Formula & Space group & measured & Theory & Volume [Å³ per atom] \\
\hline
BiCu₂In₃Te₄ & I4̄m2 & - & hybrid DFT (HSE06) & 32.1 \\
calcite-type AlBO₃ & - & volume 7.91 Å³/atom (diffraction) & r2SCAN0 & 7.8 \\